Calculated properties

Hf2 Mg3 Ru1 (P4/mmm) by PBEsol → calculated electronic band gap 0.00 eV
Sc2Te2S (C2/c) by WC → calculated electronic band gap 0.00 eV
B1 Ir1 (P6_3/mmc) by LDA → calculated electronic band gap 0.00 eV
Cl1 La1 S1 (Pnma) by HSE06 → calculated electronic band gap 2.73 eV
Au1 Br2 Cs3 (I4/mmm) by HSE06 → calculated electronic band gap 3.32 eV
Cs2CaH2F2 (I4/mmm) by optB88-vdW → calculated electronic band gap 3.62 eV
ZnSiPBi (I212121) by HSE06 → calculated electronic band gap 0.54 eV
delta-Al3Ni2, -3% axial strain along [11-20] at fixed cross-section by LDA → calculated electronic band gap 0.00 eV
InBiTa2O8 (P-1) by HSE06 → calculated electronic band gap 4.45 eV
In2 Se4 Sr1 (I422) by LDA → calculated electronic band gap 1.50 eV
Ta1 Ti1 Zn2 (P4/mmm) by HSE06 → calculated electronic band gap 0.00 eV
alpha-PbO2-type GeO2, [010]–[100] shear strain: +1.5% by r2SCAN → calculated electronic band gap 2.81 eV [experimental value: unstrained GeO2 (rutile, P42/mnm): band gap = 4.68 eV (10 K, optical absorption)]
C2 Cu1 K1 (C2/m) by r2SCAN → calculated electronic band gap 1.83 eV
Ag1 Cs1 S1 (P6_3/mmc), constrained to the RbAgS lattice by r²SCAN0 → calculated electronic band gap 2.74 eV
Ge1 Ni1 Y2 (Amm2) by HSE06 → calculated electronic band gap 0.00 eV
Ca3 Se1 Te2 (Immm) by r²SCAN+rVV10+SOC → calculated electronic band gap 1.69 eV
Ag1 In1 Mn1 Te3 (P1), +3% (100) biaxial strain by r2SCAN → calculated electronic band gap 0.75 eV
K2 O3 Pd1 (C2/m) by B1WC → calculated electronic band gap 2.02 eV
Co2ZrGe2 (I4/mmm), +1.6% biaxial strain in the (110) plane by HSE03 → calculated electronic band gap 0.00 eV
C3 Ga2 Hf5 (R-3m) by HSE06 → calculated electronic band gap 0.00 eV
MgCdMo2N4 (P-3m1) by EV93 → calculated electronic band gap 0.00 eV
wurtzite CdSe by HSE06 → calculated electronic band gap 1.56 eV [experimental value: band gap = 1.74 eV (hexagonal)]
S2 Se2 Te2 Zr3 (C2/m) by rVV10 → calculated electronic band gap 0.00 eV
MgIn2Se4 (Fd-3m) by SCAN → calculated electronic band gap 1.39 eV